Computed values

crystal & symmetry & case & method & remark & result & measured \\
\hline
TaSnS2Se2 & - & 2D sheet, in-plane strain: -0.8%, biaxial & revPBE & - & N(E) within ~0.2 eV of EF 0.396 states/eV per atom & - \\
Cr2SbTe & P-6m2 & - & r²SCAN & - & calculated energy band gap 0.00 eV & - \\
ScGa3O6 & Cm & - & GGA-PBEsol & - & calculated direct gap Eg,dir 2.795 eV & - \\
Mo2SSeTe2 & P3m1 & -1.5% isotropic strain within the (0001) plane & PBE+D3(BJ) & - & cell parameter a 3.292 Å; c 13.09 Å; mass density 7.543 g/cc; ⟨dNN⟩ 2.573 Å; minimum first-shell coordination distance d_min of Se 2.539 Å; largest Se–ligand distance in the first coordination shell 2.539 Å & - \\
In4Ga2P3Sb3 & Cm & ε_biax = +1.6% in the (001) plane, all other strains zero & GGA-PBEsol & - & calculated energy band gap 0.00 eV & - \\
Pt2NiZn & C2/m & - & DFT-LDA & - & enthalpy of formation -0.26 eV/atom & - \\
cubic zinc sulphide & - & -0.5% isotropic strain within the (111) plane & DFT-LDA & - & volume per atom 18.4 Å^3/atom & unstrained ZnS (F-43m): volume = 19.78 Å³/atom (diffraction) \\
TiMoCo6 & P-6m2 & +2.4% isotropic strain within the (0001) plane & r²SCAN & - & cell parameter a 5.156 Å; c 4.001 Å; mass density 8.967 g/cc; ⟨dNN⟩ 2.469 Å; minimum first-shell coordination distance d_min of Mo 2.525 Å; largest Mo–ligand distance in the first coordination shell 2.579 Å & - \\
Ni2GaAl & Fm-3m & - & PET-OMat-S (machine-learned potential) & - & enthalpy of formation -0.51 eV/atom & - \\
silver copper sulfide & Cmcm & +1.2% uniaxial strain parallel to [100] & GGA-PBEsol & - & calculated energy band gap 0.25 eV & unstrained AgCuS (room-temperature orthorhombic (beta), Cmc21): band gap = 0.9 eV (optical diffuse reflectance) \\
InAl2P2Sb & P3m1 & - & r2SCAN+D3(BJ)-ATM & doubtful & electron band mass 0.15 m_0 & - \\
sulvanite-type copper tantalum selenide & P-43m & +0.8% uniaxial strain parallel to [111] & r²SCAN & - & electron band mass 1.06 m_0 & - \\
Ga3AlP4 & Amm2 & at 1.5 GPa & GW (G0W0 from PBEsol) & - & calculated direct gap Eg,dir 2.103 eV & - \\
silicon carbide & P63/mmc & +1% uniaxial strain parallel to [11-20] & CHGNet 0.3.0 (machine-learned potential) & - & lowest zone-center optical phonon frequency (negative if imaginary) 273.0 cm^-1 & - \\
LiScAs2O7 & C2 & +2.4% uniaxial strain parallel to [100] & GGA-PBEsol & - & cell parameter a 6.928 Å; lattice constant b 8.549 Å; c 4.845 Å; mass density 3.741 g/cc; ⟨dNN⟩ 1.765 Å; minimum first-shell coordination distance d_min of Li 2.109 Å & LiScAs2O7 (C2): a = 6.79, b = 8.532, c = 4.845 Å (single crystal, 293 K, single-crystal X-ray diffraction, on the paper's own axes) \\
nickel cobalt sulfide & C2/m & - & GGA-PBE & - & mass density 5.111 g/cc; ⟨dNN⟩ 2.247 Å; cell parameter a 11.60 Å; lattice constant b 3.357 Å; c 5.794 Å; β angle of the conventional unit cell 118.6 degrees & - \\
AuInSeTe & P3m1 & - & GGA-PBE & - & enthalpy of formation -0.21 eV/atom & - \\
Cd3Al2SnO8 & Cm & - & HSE03 & - & calculated direct gap Eg,dir 2.321 eV & - \\
FeNiO2 & Fd-3m & - & GGA-PBE & not the ground state; doubtful & magnetization M 1.50 μ_B/atom & - \\
SnSi5 & P2/m & - & PW91 & doubtful: it includes the strain energy of another functional's geometry & enthalpy of formation 0.09 eV/atom & - \\
CsGe3P3 & Pmc21 & - & GGA-PBEsol & - & harmonic mean of the directional hole effective masses 1.043 m_0 & - \\
HfRuN2 & P-6m2 & - & PW91 & - & N(E) within ~0.2 eV of EF 0.720 states/eV per atom & - \\
K2NiF4-type strontium orthostannate & I4/mmm & - & GGA-PBEsol & - & electron band mass 0.35 m_0 & - \\
Zn2SnSiO6 & R3 & [0001], [1-100] shear strain component = +2.25% & GGA-PBE & - & ⟨dNN⟩ 1.882 Å; minimum first-shell coordination distance d_min of Zn 1.987 Å; largest Zn–ligand distance in the first coordination shell 2.018 Å & - \\